Calculated properties

We ran r2SCAN, from the Fermi surface on Ti₂Zr₈Sb₇ [P312, no. 149] and found that its mean free-carrier plasma frequency ωpl is 2.03 eV.
We ran PBEsol, from the Fermi surface on TlAuRb₂ [Fm3̄m, no. 225] and found that its mean free-carrier plasma frequency ωpl is 4.38 eV.
We ran r2SCAN+rVV10, from the Fermi surface on Au₃BaRb₂Sb₃ [P6₃/mcm, no. 193] and found that its mean free-carrier plasma frequency ωpl is 3.52 eV.
Measurements on CuS (P63/mmc) find a plasma energy of 4.02 eV (nanostructure, Drude fit). When CuS [R3̄m, no. 166] is calculated with r2SCAN+rVV10, from the Fermi surface, the mean free-carrier plasma frequency ωpl is 3.99 eV.
We ran r2SCAN, from the Fermi surface on parkerite-type Bi₂Rh₃S₂ and found that its mean free-carrier plasma frequency ωpl is 2.48 eV.
When Ti₃O₄ [I4/mmm, no. 139] is calculated with r2SCAN, from the Fermi surface, the mean free-carrier plasma frequency ωpl is 6.00 eV.
We ran r2SCAN, from the Fermi surface on ReV₂Ti [Fm3̄m, no. 225] and found that its mean free-carrier plasma frequency ωpl is 6.20 eV.
When La₃Ca₂Ge₃ [P6₃/mcm, no. 193] is calculated with r2SCAN, from the Fermi surface, the mean free-carrier plasma frequency ωpl is 1.23 eV.
We ran r2SCAN, from the Fermi surface on Nb₅SnSe₈ [C2/m, no. 12] and found that its mean free-carrier plasma frequency ωpl is 1.75 eV.
When ordered CoSb₀.₅As₀.₅ [P6̄m2, no. 187] is calculated with r2SCAN, from the Fermi surface, the mean free-carrier plasma frequency ωpl is 5.42 eV.
When Cu₃Sb [Fm3̄m, no. 225] is calculated with r2SCAN, from the Fermi surface, the mean free-carrier plasma frequency ωpl is 4.81 eV.
When Ta₅Ge₃ [I4/mcm, no. 140] is calculated with r2SCAN, from the Fermi surface, the mean free-carrier plasma frequency ωpl is 4.01 eV.
When Pt₃Y₇ [P6₃mc, no. 186] is calculated with PBEsol, from the Fermi surface, the mean free-carrier plasma frequency ωpl is 1.52 eV.
We ran r2SCAN, from the Fermi surface on RhRuMn₂ [Fm3̄m, no. 225] and found that its mean free-carrier plasma frequency ωpl is 3.77 eV.
We ran r2SCAN+rVV10, from the Fermi surface on Zn₅Y [P6/mmm, no. 191] and found that its mean free-carrier plasma frequency ωpl is 5.26 eV.
We ran r2SCAN+rVV10, from the Fermi surface on Nb₂PdSe₆ [C2/m, no. 12] and found that its mean free-carrier plasma frequency ωpl is 1.83 eV.
When Zr3AsSe3 [P3m1] is calculated with r2SCAN, from the Fermi surface, the mean free-carrier plasma frequency ωpl is 1.88 eV.
We ran r2SCAN+rVV10, from the Fermi surface on Ir₃LaB₂ [P6/mmm, no. 191] and found that its mean free-carrier plasma frequency ωpl is 3.93 eV.
When CrB-type SrGe [Cmcm, no. 63] is calculated with r2SCAN, from the Fermi surface, the mean free-carrier plasma frequency ωpl is 2.56 eV.
We ran r2SCAN, from the Fermi surface on GaBeNi₂ [Fm3̄m, no. 225] and found that its mean free-carrier plasma frequency ωpl is 7.17 eV.
When Ga₂NiLi [Fm3̄m, no. 225] is calculated with PBE, from the Fermi surface, the mean free-carrier plasma frequency ωpl is 6.95 eV.
When LuRuIr2B4 [P21/m] is calculated with PBEsol, from the Fermi surface, the mean free-carrier plasma frequency ωpl is 2.04 eV.
We ran r2SCAN, from the Fermi surface on Ir₂Pa₂Y₃ [C2, no. 5] and found that its mean free-carrier plasma frequency ωpl is 1.30 eV.
We ran PBE, from the Fermi surface on Ga₂Rh₃La [P6/mmm, no. 191] and found that its mean free-carrier plasma frequency ωpl is 5.06 eV.